formula & space group & case & functional & remark & result & expt. \\
\hline
Cs$_5$Br$_3$I$_2$ & C2/m & substitutional selenium on the iodine site (Se$_\text{I}$), 1 out of 6 & DD-r²SCANH & doubtful & computed width of the largest electronic gap close to E$_F$ 3.914 eV & - \\
monoclinic tungsten(VI) oxide & P2$_1$/c & substitutional bismuth on the tungsten site (Bi$_\text{W}$) (site 2 of 2), 1 out of 8 & HSE & - & computed width of the largest electronic gap close to E$_F$ 2.575 eV; computed ε(lowest unoccupied) − ε(highest occupied) 0.000 eV & undoped WO3 (P21/c): band gap = 2.8 eV (approximate) \\
In2SeS & Imm2 & - & HSE06+D3(BJ) & - & computed width of the largest electronic gap close to E$_F$ 1.442 eV; computed ε(lowest unoccupied) − ε(highest occupied) 1.442 eV & - \\
Ga3Al2P2As3 & Cm & Si substituting for P (site 1 of 2), 1 in 6 & DFT-LDA & - & computed width of the largest electronic gap close to E$_F$ 1.173 eV; computed ε(lowest unoccupied) − ε(highest occupied) 0.000 eV & - \\
α-gallium(III) oxide & - & substitutional cadmium on the gallium site (Cd$_\text{Ga}$), 1 out of 28 & GGA-PBEsol & - & computed width of the largest electronic gap close to E$_F$ 2.208 eV; computed ε(lowest unoccupied) − ε(highest occupied) 0.000 eV & undoped Ga2O3 (α, corundum, R-3c): band gap = 5.1 eV \\
Sr$_2$HfSnO$_6$ & P2$_1$/c & neutral strontium monovacancy (V$_\text{Sr}$), 40-atom supercell & HISS & - & computed width of the largest electronic gap close to E$_F$ 5.676 eV; computed ε(lowest unoccupied) − ε(highest occupied) 0.557 eV; cell spin magnetic moment 2 Bohr magnetons; maximum atom-resolved spin moment 0.667 Bohr magnetons & - \\
beta-hafnium molybdate & - & - & GGA-PBEsol & - & computed width of the largest electronic gap close to E$_F$ 2.931 eV; computed ε(lowest unoccupied) − ε(highest occupied) 2.931 eV & - \\
KLaTi$_2$O$_6$ & C2/m & - & DFT-LDA & - & computed width of the largest electronic gap close to E$_F$ 3.415 eV; computed ε(lowest unoccupied) − ε(highest occupied) 3.415 eV & - \\
GaAlSb$_2$ & R3m & - & HSE & - & computed width of the largest electronic gap close to E$_F$ 1.164 eV; computed ε(lowest unoccupied) − ε(highest occupied) 1.164 eV & - \\
lithium hexafluorotitanate (Li$_2$TiF$_6$) & P$\bar{3}$1m & - & OFR2 & - & computed width of the largest electronic gap close to E$_F$ 4.773 eV; computed ε(lowest unoccupied) − ε(highest occupied) 4.773 eV & - \\
AgSeF$_5$ & Cc & - & GGA-PBEsol & - & computed width of the largest electronic gap close to E$_F$ 3.054 eV; computed ε(lowest unoccupied) − ε(highest occupied) 3.054 eV & - \\
lithium chromium pyrophosphate (LiCrP$_2$O$_7$) & P2$_1$ & - & DSH & - & computed width of the largest electronic gap close to E$_F$ 7.964 eV; computed ε(lowest unoccupied) − ε(highest occupied) 7.964 eV; maximum atom-resolved spin moment 2.923 Bohr magnetons & - \\
Mg$_2$Cd$_2$S$_3$Se & R3m & neutral magnesium monovacancy (V$_\text{Mg}$) (next to 3 S and 1 Se), 32-atom supercell & DFT-LDA & - & computed width of the largest electronic gap close to E$_F$ 1.302 eV; computed ε(lowest unoccupied) − ε(highest occupied) 0.000 eV & - \\
Al$_2$Te$_5$ & C2/m & substitutional germanium on the aluminum site (Ge$_\text{Al}$), 1 out of 10 & HSE06+D3(BJ) & - & computed width of the largest electronic gap close to E$_F$ 0.621 eV; cell spin magnetic moment 1 Bohr magnetons; maximum atom-resolved spin moment 0.220 Bohr magnetons & - \\
4H-SnS2 & P63mc & Pd substituting for Sn, 1 in 8 & HSE & - & computed width of the largest electronic gap close to E$_F$ 1.780 eV; computed ε(lowest unoccupied) − ε(highest occupied) 1.780 eV & undoped SnS2 (4-layer polytype, P63mc): band gap = 2.22 eV (optical absorption) \\
B$_6$As$_5$Sb & Pm & substitutional aluminum on the boron site (Al$_\text{B}$) (site 6 of 6), 1 out of 24 & ωB97X & - & computed width of the largest electronic gap close to E$_F$ 5.788 eV; computed ε(lowest unoccupied) − ε(highest occupied) 5.788 eV & - \\
SrBi$_2$O$_4$ & C2/m & - & TASK & - & computed width of the largest electronic gap close to E$_F$ 4.005 eV; computed ε(lowest unoccupied) − ε(highest occupied) 4.005 eV & - \\
Ba$_2$TiPbO$_6$ & Fm$\bar{3}$m & substitutional fluorine on the oxygen site (F$_\text{O}$), 1 out of 18 & HSE & - & computed width of the largest electronic gap close to E$_F$ 1.786 eV; computed ε(lowest unoccupied) − ε(highest occupied) 0.000 eV & - \\
In4Ga2P5As & Pm & - & HSE & - & computed width of the largest electronic gap close to E$_F$ 1.312 eV; computed ε(lowest unoccupied) − ε(highest occupied) 1.312 eV & - \\
CuAsO4 & I-4 & Au substituting for Cu, 1 in 4 & HSE & doubtful & computed width of the largest electronic gap close to E$_F$ 2.188 eV & - \\
tetragonal LiCaUF8 & I-4 & point defect O_F (3-fold site), with 6.25% oxygen & HSE & doubtful & computed width of the largest electronic gap close to E$_F$ 3.136 eV & - \\
Al2AsSb & I-42d & Ga substituting for Al, 3.12% Ga & GAM & - & computed width of the largest electronic gap close to E$_F$ 1.148 eV; computed ε(lowest unoccupied) − ε(highest occupied) 1.148 eV & - \\
Y$_3$Sc$_4$InN$_8$ & P$\bar{4}$m2 & - & DD-RSH-CAM & - & computed width of the largest electronic gap close to E$_F$ 1.485 eV; computed ε(lowest unoccupied) − ε(highest occupied) 1.485 eV & - \\
Rb$_3$ZnH$_5$ & I4/mcm & substitutional antimony on the zinc site (Sb$_\text{Zn}$), 1 out of 4 & HSE & doubtful & computed width of the largest electronic gap close to E$_F$ 1.357 eV & - \\